First-principles data

| compound | symmetry | case | measured | theory | remark | result |
|---|---|---|---|---|---|---|
| TlCsO₂ | R3m, #160 | - | - | PET-OMAD-S (machine-learned potential) | - | G_Hill 22.30 GPa; VRH Young's modulus 60.88 GPa; C11 122.5 GPa; C12 70.75 GPa; C13 35.27 GPa; C33 149.4 GPa |
| Cu₄PdZn₃ | Im3̄m, #229 | - | - | r2SCAN meta-GGA | - | density 9.106 g/cm3; average nearest-neighbor distance ⟨d_NN⟩ 2.545 Å; lattice parameter a 5.878 Å; mean nearest-neighbour (NN) distance of palladium for a coordination number of 8 2.545 Å; mean nearest-neighbour (NN) distance of zinc for a coordination number of 8 2.545 Å |
| Al₄ScP₅ | I4̄, #82 | - | - | SevenNet-l3i5 (machine-learned potential) | - | C44 40.14 GPa; Poisson's ratio (Voigt–Reuss–Hill average) 0.340; polycrystalline longitudinal sound velocity 7.279 km/s; aggregate shear-wave velocity V_S 3.585 km/s; elastic Debye temperature θ_D 427.7 K |
| Zn₄Pt₆MoNb | I4/mmm, #139 | - | - | r2SCAN meta-GGA | - | density of electronic states g(E) within roughly 0.4 eV on either side of the Fermi level 0.398 states/eV per atom; maximum phonon frequency at Γ (simulation cell) 220.0 cm-1; energy of mixing ΔE_mix (reference states: MoPt₃Zn₂ and NbPt₃Zn₂, both in space group P4/mmm) -11.15 meV per atom |
| AuPbAsO4 | P-1 | - | - | HSE06 hybrid DFT | - | calculated E_g 3.19 eV |
| Rb2AgInF6 | Fm-3m | - | - | PET-OMAD-S (machine-learned potential) | - | volume 17.6 A^3/atom |
| B₂Cl₃I₃ | Pm, #6 | - | - | rVV10 | - | calculated direct band gap 2.885 eV |
| BaSrPd2Ga2 | P-3m1 | - | - | MACE-MPA-0 (machine-learned potential) | - | G_Hill 14.64 GPa; VRH Young's modulus 39.64 GPa; C11 77.41 GPa; C12 55.26 GPa; C13 31.53 GPa; C33 46.38 GPa |
| PbPd₃ | Pm3̄m, #221 | - | - | DFT-LDA | - | calculated E_g 0.00 eV |
| B₂AsSb | R3m, #160 | -3% uniaxial strain along [1-100] | - | SOGGA | - | volume 15.3 A^3/atom |
| Zn₂CdMg₃S₆ | P3m1, #156 | - | - | HSE06 hybrid DFT | - | calculated E_g 3.01 eV |
| RuSc₄Mg₃ | P4/mmm, #123 | - | - | GGA-PBEsol | - | density of electronic states g(E) within roughly 0.2 eV on either side of the Fermi level 0.833 states/eV per atom |
| Cd₃Nb | Pm3̄m, #221 | - | volume = 18.72 Å³/atom (diffraction) | HSE06 hybrid DFT | - | volume 19.6 A^3/atom |
| AlGaS₂Se | Cm, #8 | +0.5% biaxial strain in the (100) plane | - | DFT-LDA | - | volume 21.8 A^3/atom |
| WC | Cmcm | - | WC (α, P-6m2): formation enthalpy = -40 kJ/mol (single crystal) | PET-MAD-S 1.6 (machine-learned potential) | - | E_f 0.37 eV/atom |
| NiBaO₃ | P6₃mc, #186 | - | - | r2SCAN meta-GGA | doubtful | direction-averaged optical dielectric constant 5.557; n_∞ (orientational average) 2.357 |